Within rVV10, C5H3Cl2HgI2As (space group C2/c) is found to have a cell volume per atom of 21.1 A^3/atom.

Ca2PdIrIn (space group Pmmn) (Pmmn order with 0% unlike pairs) was studied in DFT (PBEsol), where its cell volume per atom equals 22.0 A^3/atom.

Within r2SCAN+rVV10, O9Si4Sn (space group C2) is found to have a cell volume per atom of 11.0 A^3/atom.

GeMgO3 (space group P4mm) was studied in rev-vdW-DF2, where its cell volume per atom equals 11.4 A^3/atom. In experiments on GeMgO3 (C2/c), the volume is 10.88 Å³/atom (293 K, diffraction).

O2Si (space group C2/m) was studied in DFT (PBEsol), where its cell volume per atom equals 8.2 A^3/atom. Experimentally, O2Si (P3221) has a volume of 12.57 Å³/atom (diffraction).

Within DFT (r2SCAN), C4TiW2Zr (space group C2/m) (+2.4% biaxial strain in the (001) plane) is found to have a cell volume per atom of 11.3 A^3/atom.

CSe2 (space group Pa-3) (at 2 GPa) was studied in r2SCAN+rVV10, where its cell volume per atom equals 25.2 A^3/atom.

C2Li2N2SeTe (space group P3m1) was studied in DFT (PBEsol), where its cell volume per atom equals 25.8 A^3/atom.

Within DFT (r2SCAN), In2Al6N5As3 (space group P3m1) is found to have a cell volume per atom of 15.6 A^3/atom.

Within rev-vdW-DF2, Ga2STe2 (space group C2/m) is found to have a cell volume per atom of 30.4 A^3/atom.

Bi3SbTe6 (space group R-3m) (R-3m order with 17% unlike pairs) was studied in GFN1-xTB (tight binding), where its cell volume per atom equals 30.1 A^3/atom.

Within MS0, Rb3KCa2Pb2 (space group Pm) (+1% biaxial strain in the (100) plane) is found to have a cell volume per atom of 53.7 A^3/atom.

Within SevenNet-0 (machine-learned potential), Rb2Zn3Cd5P2As4 (space group Fmm2) is found to have a cell volume per atom of 25.8 A^3/atom.

Within Stillinger-Weber (force field), Hg3Te4Zn (space group Fmm2) is found to have a cell volume per atom of 32.3 A^3/atom.

Within DFT (r2SCAN), As3AuCa2Cu4 (space group P-4m2) is found to have a cell volume per atom of 17.7 A^3/atom.

Within DFT (PBEsol), Al6O (space group R-3m) is found to have a cell volume per atom of 21.4 A^3/atom.

Within DFT (PBEsol), Pd4InGa5 (space group Cm) is found to have a cell volume per atom of 16.6 A^3/atom.

Within SevenNet-0+D3(BJ) (machine-learned potential), Ni2Si2TiZr (space group R3m) is found to have a cell volume per atom of 15.2 A^3/atom.

CrGaMgO4 (space group Imma) was studied in MACE-MPA-0 (machine-learned potential) (remark: not the ground state), where its cell volume per atom equals 10.5 A^3/atom.

LuNiSi2 (space group Cmcm) was studied in AM05, where its cell volume per atom equals 14.6 A^3/atom.

Within PBE+U, ErMnO3 (space group P6_3cm) is found to have a cell volume per atom of 12.6 A^3/atom. In experiments on it, the volume is 12.32 Å³/atom (293 K, diffraction).

Au2CuLa2Pt3 (space group Cm) was studied in PET-OMat-S (machine-learned potential), where its cell volume per atom equals 20.8 A^3/atom.

Within SevenNet-0+D3(BJ) (machine-learned potential), C8H4N2S2 (space group P2_1/c) (remark: doubtful: it relaxed to a cell whose proportions differ from the given one's by over 8%) is found to have a cell volume per atom of 11.5 A^3/atom. Experiment gives C8H4N2S2 (P21/c) a volume of 11.69 Å³/atom (153 K, diffraction).

Within r2SCAN+rVV10, Hf4Ru3Zn (space group P4/mmm) is found to have a cell volume per atom of 16.9 A^3/atom.